Simulation summary

HSE06 predicts that MnO4W (space group Cmmm, #65) has a net spin moment of 0.00 μB/atom.
r2SCAN predicts that ilmenite-type LiNbO$_3$ has a calculated bandgap energy of 4.39 eV. Experiment gives LiNbO3 (R3c) an optical gap of 3.91 eV (UV absorption edge at an absorption coefficient of 20 cm-1).
r2SCAN predicts that Ta7Mo (space group Cmmm) (-0.8% biaxial strain in the (010) plane) (remark: without LO-TO splitting) has a highest phonon wavenumber at q = 0 (without LO–TO splitting) of 203 cm^-1.
HSE06 predicts that Mg$_3$ZnSeTe$_3$ (space group Cm, no. 8) (under biaxial strain of +0.75% in the (100) plane) has a maximum first-shell bond length around selenium of 2.652 Å and an out-of-plane strain ε$_⊥$ for the (100) orientation of -0.541 %.
HSE06 predicts that NaIO3 (space group P63) has a calculated bandgap energy of 5.46 eV.
PET-MAD-S 1.6 (machine-learned potential) gives K$_2$TiO$_3$ (space group Imm2, no. 44) a bulk modulus K of 61 GPa.
PBEsol predicts that HgZn$_4$SSe$_4$ (space group R3m, no. 160) (ε$_{biax}$ = +1% in the (10$\bar{1}$0) plane, all other strains zero) has a lowest zone-center optical phonon frequency (negative if imaginary) of 23.38 cm^-1.
SevenNet-l3i5 (machine-learned potential) predicts that MgScCu$_2$ (space group Fm$\bar{3}$m, no. 225) has an arithmetic mean of the Voigt and Reuss shear moduli of 31.43 GPa, a modulus of elasticity (Hill average) of 85.11 GPa, a c$_{11}$ of 133.7 GPa, a c$_{12}$ of 78.71 GPa, a c$_{44}$ of 34.39 GPa and a Poisson's ratio from the Hill-averaged bulk and shear moduli of 0.354.